formula; space group; system; method; result; observed
Bi1 Li1 Ni2 O4; C2/m, #12; -; PBE+U; "lattice constant a 9.781 Å; lattice constant b 9.745 Å; lattice constant c 4.492 Å; β of the conventional cell 90.70 °"; -
antifluorite magnesium stannide; Fm-3m, #225; at 6 GPa; r2SCAN; "lattice constant a 6.521 Å; density 4.009 g/cm³; mean distance to the nearest neighbour 2.824 Å; shortest distance from Sn to its first shell of neighbours 2.824 Å; longest distance from Sn to its first shell of neighbours 2.824 Å; change in volume -9.854 %"; Mg2Sn (Fm-3m) at ambient pressure: a = 6.765 Å (300 K), density = 3.53 g/cm³ (298 K)
ordered Hf0.25Zr0.75O2; Amm2, #38; +1.5% biaxial strain in the (010) plane; PBEsol; "lattice constant a 3.632 Å; lattice constant b 7.073 Å; lattice constant c 10.48 Å; density 7.153 g/cm³; mean distance to the nearest neighbour 2.064 Å; shortest distance from Zr to its first shell of neighbours 2.057 Å"; -
Br2 Cr2 O1 S1; Pmm2, #25; -; rev-vdW-DF2; "lattice constant a 3.381 Å; lattice constant b 4.428 Å; lattice constant c 8.079 Å; density 4.282 g/cm³; mean distance to the nearest neighbour 2.283 Å"; -
Al2 Ga1 In1 N6 Sc2; C2, #5; C2 order with 71% unlike pairs; PBEsol; "lattice constant a 5.346 Å; lattice constant b 9.169 Å; lattice constant c 5.343 Å; density 5.568 g/cm³; mean distance to the nearest neighbour 2.089 Å"; -
Si2CO6; C2; -; PBE; "lattice constant a 7.670 Å; lattice constant b 4.887 Å; lattice constant c 5.149 Å; density 2.825 g/cm³; mean distance to the nearest neighbour 1.499 Å; β of the conventional cell 90.95 °"; -
ordered Ge0.5Si0.5O2; P6_3, #173; -; r2SCAN; "lattice constant a 5.076 Å; lattice constant c 8.884 Å; density 2.760 g/cm³; mean distance to the nearest neighbour 1.630 Å"; -
Cu1 O2 Sn1; P4mm, #99; -; rev-vdW-DF2; "lattice constant a 3.849 Å; lattice constant c 4.196 Å; density 5.722 g/cm³; mean distance to the nearest neighbour 2.031 Å; shortest distance from Cu to its first shell of neighbours 1.956 Å; longest distance from Cu to its first shell of neighbours 1.956 Å"; -
Ge1 O4 Zr1; Cmmm, #65; -; PBEsol; "lattice constant a 6.537 Å; lattice constant b 6.678 Å; lattice constant c 3.060 Å; density 5.664 g/cm³; mean distance to the nearest neighbour 1.942 Å; shortest distance from Ge to its first shell of neighbours 1.891 Å"; -
ordered ZrSe0.5Te1.5; P3m1, #156; -2.4% uniaxial strain along [1-100]; rVV10; "lattice constant a 3.851 Å; lattice constant c 27.60 Å; density 5.937 g/cm³; mean distance to the nearest neighbour 2.868 Å; shortest distance from Zr to its first shell of neighbours 2.726 Å; longest distance from Zr to its first shell of neighbours 2.989 Å"; -
As1 K4 Li2 P1; Amm2, #38; +1.5% biaxial strain in the (001) plane; PBE; "lattice constant a 6.026 Å; lattice constant b 10.18 Å; lattice constant c 7.927 Å; density 1.886 g/cm³; mean distance to the nearest neighbour 2.917 Å; shortest distance from Li to its first shell of neighbours 2.396 Å"; -
B2 Ge1 O6 Pb1; R-3, #148; +1.5% biaxial strain in the (0001) plane; PBEsol; "lattice constant a 4.878 Å; lattice constant c 16.21 Å; density 5.928 g/cm³; mean distance to the nearest neighbour 1.557 Å; shortest distance from B to its first shell of neighbours 1.386 Å; longest distance from B to its first shell of neighbours 1.386 Å"; -
HfZr3C4; P4/mmm; +1% biaxial strain in the (001) plane; PBEsol; "lattice constant a 3.324 Å; lattice constant c 9.272 Å; density 8.107 g/cm³; mean distance to the nearest neighbour 2.311 Å; shortest distance from C to its first shell of neighbours 2.300 Å; longest distance from C to its first shell of neighbours 2.351 Å"; -
Cd1 Li1; Pm-3m, #221; at 1 GPa; PBE; "lattice constant a 3.300 Å; density 5.516 g/cm³; mean distance to the nearest neighbour 2.858 Å; mean distance from the Li site to its 8 nearest neighbours 2.858 Å"; -
potassium triselenide; Cmc2_1, #36; -; PBEsol; "lattice constant a 7.474 Å; lattice constant b 10.49 Å; lattice constant c 7.460 Å; density 3.578 g/cm³; mean distance to the nearest neighbour 2.764 Å"; a = 7.692, b = 10.408, c = 7.717 Å (diffraction, on the paper's own axes), density = 3.31 g/cm³ (directly measured, not X-ray density)
Cu1 Ge1 O2; P4/nmm, #129; -; rev-vdW-DF2; "lattice constant a 3.743 Å; lattice constant c 7.645 Å; density 5.213 g/cm³; mean distance to the nearest neighbour 1.968 Å"; -
ordered Mg0.5Zn0.5Se; R3m, #160; at 4.5 GPa; PBEsol; "lattice constant a 3.985 Å; lattice constant c 19.70 Å; density 4.553 g/cm³; mean distance to the nearest neighbour 2.419 Å"; -
Al1 In2 N4 Sc1; Cmmm, #65; -; PBEsol; "lattice constant a 6.331 Å; lattice constant b 8.949 Å; lattice constant c 3.182 Å; density 6.588 g/cm³; mean distance to the nearest neighbour 2.184 Å"; -
Al1 As4 Ga6 P3; R3m, #160; +3% uniaxial strain along [11-20]; PBEsol; "lattice constant a 3.940 Å; lattice constant c 67.19 Å; density 4.536 g/cm³; mean distance to the nearest neighbour 2.397 Å; shortest distance from Ga to its first shell of neighbours 2.356 Å; longest distance from Ga to its first shell of neighbours 2.451 Å"; -
Co4 Ni1 O8 Pd1 Pt2; C2/m, #12; -; PBE; "lattice constant a 9.848 Å; lattice constant b 5.681 Å; lattice constant c 6.757 Å; density 9.234 g/cm³; mean distance to the nearest neighbour 1.920 Å; β of the conventional cell 119.0 °"; -
Zr2CN; R-3m; -; r2SCAN; "lattice constant a 3.288 Å; lattice constant c 16.13 Å; density 6.874 g/cm³; mean distance to the nearest neighbour 2.322 Å; shortest distance from Zr to its first shell of neighbours 2.317 Å; longest distance from Zr to its first shell of neighbours 2.335 Å"; -
Al2 Ni1; P-3m1, #164; -2.4% uniaxial strain along [0001]; PBEsol; "lattice constant a 2.798 Å; lattice constant c 5.902 Å; density 4.676 g/cm³; mean distance to the nearest neighbour 2.430 Å; shortest distance from Al to its first shell of neighbours 2.430 Å; longest distance from Al to its first shell of neighbours 2.430 Å"; -
W3Ge2Si4; Cm; +1.5% biaxial strain in the (100) plane; r2SCAN; "lattice constant a 12.09 Å; lattice constant b 4.667 Å; lattice constant c 4.650 Å; density 10.42 g/cm³; mean distance to the nearest neighbour 2.611 Å; shortest distance from W to its first shell of neighbours 2.564 Å"; -
Fe7 Ni1; C2/m, #12; -; LDA; "lattice constant a 9.111 Å; lattice constant b 7.798 Å; lattice constant c 2.375 Å; density 8.979 g/cm³; mean distance to the nearest neighbour 2.372 Å; β of the conventional cell 99.82 °"; -